[DFT-HSE06] ScY₃O₆ (R-3, rhombohedral), Y-site Mn, dopant: Mn, 8.33%: unit-cell parameter a = 9.339 Å, c lattice constant = 10.88 Å, mean dopant–neighbour distance over the 6 closest atoms = 2.189 Å, ΔV/V (per-atom volumes) = -1.909 %
[HISS] Co₃Ta(100) surface (I4/mmm), 5.4 Å thick: calculated electronic band gap = 0.00 eV
[PET-OMat-S (machine-learned potential)] Heusler InCu₂Gd: mean atomic volume = 18.5 Å^3/atom [observed: volume 18.31 Å³/atom (diffraction)]
[DFT-HSE06] Sc2HfGa (P4/mmm), (110) surface, 9.0 Å film: calculated electronic band gap = 0.00 eV
[DFT-PBEsol] ordered Mg₀.₂₅Zn₀.₇₅S₀.₂₅Se₀.₇₅(010) surface (Cm), 8.0 Å thick: ionization potential = 6.01 eV
[DFT-r2SCAN] RuZrI₆ (P31m), neutral Zr on the I site (ZrI) (site 2 of 2), 24 atoms per supercell (remark: doubtful: a missing or small moment may come from starting with too little spin, or none): net spin magnetization integrated over the cell = 0.003 μ_B, maximum atom-resolved spin moment = 0.017 μ_B
[DFT-PBEsol] SrMoGeO5 (C2/c), neutral Ge vacancy, 32-atom cell: maximum atom-resolved spin moment = 0.000 μ_B
[rVV10] FeTaNbS6 (P1): mean atomic volume = 18.8 Å^3/atom
[HISS] RuHf₂Si₂(010) surface (C2/m), 6.0 Å thick: calculated electronic band gap = 0.00 eV
[MACE-MPA-0 (machine-learned potential)] ordered Zr₂FePtSb₁.₅As₀.₅ (C2): energy of mixing ΔE_mix (reference states: Zr₂FePtSb₂ and Zr₂FePtAs₂, both in space group I4̄2d) = 10.99 meV/atom
[DFT-PBEsol] BaCaGe (Pnma): ΔH_f = -0.62 eV atom⁻¹
[DFT-PBEsol] CsCl-type CoSi (Pm3̄m), Mn at the Si position (MnSi), 1 of 16 replaced: unit-cell parameter a = 2.758 Å, mean dopant–neighbour distance over the 8 closest atoms = 2.471 Å, ΔV/V (per-atom volumes) = 0.596 %
[r2SCAN+rVV10] ZrMgN₂(110) surface (I4₁/amd), 14.1 Å thick: surface energy = 2.98 J m⁻²
[DFT-r2SCAN] Cu₃SbS₄ (P4̄3m): mean density of states in a window of roughly ±0.4 eV centred on E_F = 0.306 states/eV per atom
[DFT-PBEsol] In₃Pd₁₂Co (P4/mmm), neutral Pd vacancy (VPd) (site 5 of 5), 32 atoms per supercell: mean density of states in a window of roughly ±0.4 eV centred on E_F = 0.889 states/eV per atom, spin polarization near the Fermi level = -21.20 %, net spin magnetization integrated over the cell = 5.959 μ_B, maximum atom-resolved spin moment = 2.076 μ_B
[DFT-r2SCAN] Zr3Fe2Cu (P4/mmm), (110) surface, 8.8 Å film: surface energy = 1.87 J m⁻²